{"compound": "CdZn2O3", "space_group": "Imm2, no. 44", "system": "+0.75% equibiaxial strain in (001)", "method": "DFT (PBEsol)", "volume [A^3/atom]": 13.1}
{"compound": "Au2PbSnTe4", "space_group": "I-4, no. 82", "method": "PET-OMAD-S (machine-learned potential)", "volume [A^3/atom]": 35.3}
{"compound": "Zn2SeTe", "space_group": "R3m, no. 160", "method": "DFT (PBEsol)", "volume [A^3/atom]": 25.2}
{"compound": "B5N2P3", "space_group": "Imm2, no. 44", "method": "PET-MAD-S 1.6 (machine-learned potential)", "volume [A^3/atom]": 9.2}
{"compound": "Pb2HgTe3", "space_group": "Imm2, no. 44", "method": "PET-OMat-S (machine-learned potential)", "volume [A^3/atom]": 34.8}
{"compound": "Al2CoCu", "space_group": "P4/mmm", "system": "+2.4% uniaxial strain along [110]", "method": "DFT (r2SCAN)", "volume [A^3/atom]": 12.2}
{"compound": "Sc10FeSnGe6", "space_group": "P-31m, no. 162", "method": "DFT (PBE)", "volume [A^3/atom]": 19.7}
{"compound": "KNaZn2F6", "space_group": "Fm-3m", "system": "at 6 GPa", "method": "PBE+D3(BJ)", "volume [A^3/atom]": 12.5}
{"compound": "Zn3Se2Te", "space_group": "P63mc, no. 186", "method": "DFT (r2SCAN)", "volume [A^3/atom]": 24.7}
{"compound": "BaPbZrNbO6", "space_group": "P4/nmm", "method": "DFT (PBEsol)", "volume [A^3/atom]": 13.9}
{"compound": "La2ZnTiO6", "space_group": "R-3", "system": "-3% biaxial strain in the (0001) plane", "method": "DFT (PBEsol)", "volume [A^3/atom]": 11.7, "experimental value": "unstrained La2ZnTiO6 (P21/c): volume = 12.33 Å³/atom (diffraction)"}
{"compound": "Mn4PtNi5", "space_group": "P4/mmm, no. 123", "method": "PET-OMat-S (machine-learned potential)", "volume [A^3/atom]": 12.4}
{"compound": "Mg2CdZn2Te5", "space_group": "Imm2, no. 44", "method": "DFT (r2SCAN)", "volume [A^3/atom]": 31.9}
{"compound": "Mg4SeTe3", "space_group": "P4mm, no. 99", "method": "DFT-LDA", "volume [A^3/atom]": 27.1}
{"compound": "WMoSe4", "space_group": "P-6m2, no. 187", "system": "-1.2% equibiaxial strain in (0001)", "method": "GFN1-xTB (tight binding)", "volume [A^3/atom]": 18.9}
{"compound": "NbMoN2", "space_group": "P-3m1, no. 164", "method": "DFT (r2SCAN)", "volume [A^3/atom]": 10.5}
{"compound": "ZnCuO2", "space_group": "P4mm, no. 99", "method": "DFT-LDA", "remark": "doubtful: it relaxed to a cell whose proportions differ from the given one's by over 8%", "volume [A^3/atom]": 9.8}
{"compound": "Hf2ZrGeO8", "space_group": "P2", "method": "DFT (PBE)", "volume [A^3/atom]": 13.5}
{"compound": "PbMgS2", "space_group": "P-6m2, no. 187", "method": "rev-vdW-DF2", "volume [A^3/atom]": 29.7}
{"compound": "HfZr3O8", "space_group": "I-42m, no. 121", "system": "under 3 GPa", "method": "DFT (r2SCAN)", "volume [A^3/atom]": 11.1}
{"compound": "GaP", "space_group": "R-3m, no. 166", "method": "DFT (PBEsol)", "volume [A^3/atom]": 20.2, "experimental value": "GaP (F-43m): volume = 20.24 Å³/atom (diffraction)"}
{"compound": "NbZrSi2O8", "space_group": "I-4m2, no. 119", "method": "MACE-MPA-0 (machine-learned potential)", "volume [A^3/atom]": 11.1}
{"compound": "InAlPSb", "space_group": "R3m, no. 160", "method": "DFT (PBE)", "volume [A^3/atom]": 28.2}
{"compound": "PtCuAl2", "space_group": "P3m1, no. 156", "method": "DFT (PBE)", "volume [A^3/atom]": 15.0}
{"compound": "rock-salt SrTe", "method": "PET-MAD-S 1.6+D3(BJ) (machine-learned potential)", "volume [A^3/atom]": 36.7}
{"compound": "Cd3ZnS4", "space_group": "P-43m, no. 215", "system": "+1% equibiaxial strain in (001)", "method": "DFT (r2SCAN)", "volume [A^3/atom]": 23.9}
{"compound": "RuCoAl2", "space_group": "P4/mmm", "system": "P4/mmm order with 67% unlike pairs", "method": "MACE-MPA-0 (machine-learned potential)", "volume [A^3/atom]": 12.7}
{"compound": "LuTaS4", "space_group": "P-4m2, no. 115", "method": "revPBE", "volume [A^3/atom]": 21.2}
{"compound": "CuAl5", "space_group": "Amm2, no. 38", "method": "EAM (force field)", "remark": "doubtful: it relaxed to a cell whose proportions differ from the given one's by over 8%", "volume [A^3/atom]": 16.2}
{"compound": "Ge3Si2", "space_group": "R-3m", "system": "-1.2% biaxial strain in the (0001) plane", "method": "GFN1-xTB (tight binding)", "volume [A^3/atom]": 23.0}
{"compound": "Cs2SnI6", "space_group": "Fm-3m", "method": "DFT-LDA", "volume [A^3/atom]": 40.1, "experimental value": "volume = 43.67 Å³/atom (293 K, diffraction)"}
{"compound": "olivine NaMnPO4", "method": "PBE+U", "volume [A^3/atom]": 12.3, "experimental value": "volume = 11.46 Å³/atom (diffraction)"}